PtCu2Al [F-43m] was studied in DFT (PBEsol), where its density of electronic states g(E) within roughly 0.2 eV on either side of the Fermi level equals 0.318 states/eV per atom, its average Fermi velocity equals 10.09 10⁵ m/s, its C11 equals 174.7 GPa, its C12 equals 186.8 GPa, its C44 equals 97.14 GPa and its direction-averaged Drude plasma frequency equals 8.188 eV.
iron tetrafluoride (FeF4) [Cmmm] was studied in PBEsol+DMFT (remark: not the ground state), where its long-time d-shell moment in the paramagnet (maximum over sites) equals 3.882 μB and its maximum short-time (τ = 0) d-shell moment equals 3.980 μB.
Within SevenNet-l3i5 (machine-learned potential), LaLuAg2Cu2Zn6 [Imm2] is found to have a lowest optical phonon frequency at Γ (imaginary shown as negative) of 40.62 cm-1.
NaBeP [P-6m2] was studied in AM05, where its formation enthalpy equals -0.39 eV per atom.
Within r2SCAN meta-GGA, Ra4AsP3H4 [R3m] (remark: doubtful) is found to have an average high-frequency dielectric constant of 5.665 and a long-wavelength index of refraction (isotropic average) of 2.380.
Within HSE06 hybrid DFT, chalcopyrite silver indium diselenide [I-42d] (uniaxial strain ∥ [110]: -1.5%) (remark: without LO-TO splitting) is found to have a highest optical phonon frequency at Γ of 210 cm-1. Measurements on unstrained AgInSe2 (I-42d) find a highest zone-centre phonon of 219 cm⁻¹ (single crystal, polarised far-infrared reflectivity at room temperature).
Within r2SCAN meta-GGA, Zn3N2 [P-3m1] is found to have a lowest optical phonon frequency at Γ (imaginary shown as negative) of -122.0 cm-1.
Within HSE06 hybrid DFT, YSc3In2N6 [P3m1] is found to have a volume of 12.2 A^3/atom.
Within DFT (PBEsol), In2B4As3Sb3 [P3m1] (remark: without LO-TO splitting) is found to have a highest optical phonon frequency at Γ of 628 cm-1.
Within HSE06 hybrid DFT, In2GaSb3 [P3m1] is found to have a volume of 32.9 A^3/atom.
Within DFT (PBEsol), CeZrPd2Sb2 [C2/m] (uniaxial strain ∥ [11-20]: -3%) is found to have a total magnetic moment per atom of 0.00 μB per atom.
PbC2Si5 [Cm] was studied in DFT (PBEsol), where its lowest optical phonon frequency at Γ (imaginary shown as negative) equals 51.05 cm-1.
Within DFT (PBEsol), SiS2 [Fdd2] is found to have a maximum zone-centre phonon frequency ω_max of the modelled cell of 595.5 cm-1.
LiLa2AuO2Te2 [P-4m2] (+1.5% biaxial strain in the (001) plane) was studied in DFT (PBEsol) (remark: doubtful), where its ε(0) equals 22.3.
Within TM, CdCN2 [R-3m] (-0.8% biaxial strain in the (11-20) plane) is found to have an elastic strain energy of 1.030 meV atom⁻¹ and a half-trace of the in-plane stress tensor (compression negative) of -1.417 GPa.
Within r2SCAN meta-GGA, Ge2SiC [P-4m2] (uniaxial strain ∥ [110]: +2.25%) is found to have a density of electronic states g(E) within roughly 0.2 eV on either side of the Fermi level of 0.038 states/eV per atom, an elastic strain energy of 4.118 meV atom⁻¹ and a uniaxial stress σ (positive in tension) of 3.688 GPa.
Within r2SCAN meta-GGA, Mg2Li [C2/c] is found to have an average distance from the Li site to its 10 nearest neighbors of 3.101 Å.
Within DFT (PBEsol), gallium(III) phosphide (GaP) (remark: doubtful) is found to have a κl,avg (300 K) of 102.9 W/(m·K) and an isotropic average of the lattice thermal conductivity tensor at 300 K in the absence of isotopic disorder of 115.2 W/(m·K). Measurements on GaP (F-43m) find a thermal conductivity of 110 W/(m K) (300 K).
ZrIn2Ga [I4/mmm] was studied in DFT-LDA, where its lowest optical phonon frequency at Γ (imaginary shown as negative) equals 89.47 cm-1.
In7P3AsSb3 [R3m] was studied in DFT (PBEsol) (remark: without LO-TO splitting), where its highest optical phonon frequency at Γ equals 306 cm-1.
NiAuCu2 [R3m] was studied in PET-OMat-S (machine-learned potential), where its compression modulus equals 152 GPa.
CoAl5 [Pmmm] was studied in DFT (PBEsol), where its elastic-constant Debye temperature TD equals 477.3 K.
Within r2SCAN meta-GGA, Ni6Ga4AlSn [I4/mmm] is found to have a formation enthalpy of -0.33 eV per atom.
K2HgSe2 [I4/mmm] was studied in DFT (PBEsol) (remark: without LO-TO splitting), where its highest optical phonon frequency at Γ equals 259 cm-1.
Within HSE06+BSE, CaO3 [Aea2] ((001)-plane biaxial strain: +1.5%, cell clamped out of plane) is found to have an EB of the lowest-lying direct exciton of 2.417 eV.
Within GW (G0W0@HSE06), Sr2HfS4 [Pbam] (uniaxial strain ∥ [010]: -1%) is found to have a theoretical band-gap energy of 2.89 eV.
Fe2CoNi5 [P2/m] was studied in PBEsol+DMFT, where its long-time d-shell moment in the paramagnet (maximum over sites) equals 2.395 μB and its maximum short-time (τ = 0) d-shell moment equals 2.673 μB.
Within r2SCAN meta-GGA, KHg2InSe4 [I222] (+4.5% shear strain between [100] and [010]) is found to have an average nearest-neighbour interatomic distance of 2.626 Å, a minimum first-shell distance around Se of 2.470 Å and a distance from selenium to the furthest atom in its first coordination sphere of 2.616 Å.
Within DFT (PBEsol), WMoPt2 [I4/mmm] is found to have a density of electronic states g(E) within roughly 0.2 eV on either side of the Fermi level of 0.764 states/eV per atom, an average Fermi velocity of 3.931 10⁵ m/s, a Voigt–Reuss–Hill shear modulus of 161.6 GPa, a Young's modulus (Voigt–Reuss–Hill average) of 413.8 GPa, a direction-averaged Drude plasma frequency of 4.826 eV and a basal-plane Drude plasma energy ħω_p of 4.533 eV.
magnesium metastannate (MgSnO3) [P2_1/m] was studied in optB88-vdW, where its lowest optical phonon frequency at Γ (imaginary shown as negative) equals 85.25 cm-1.
Ga5As4Sb [I-4m2] was studied in HSE06 hybrid DFT, where its theoretical band-gap energy equals 0.97 eV.
Within MACE-MPA-0 (machine-learned potential), BeHgGe2P4 [I-4] is found to have a volume of 20.1 A^3/atom.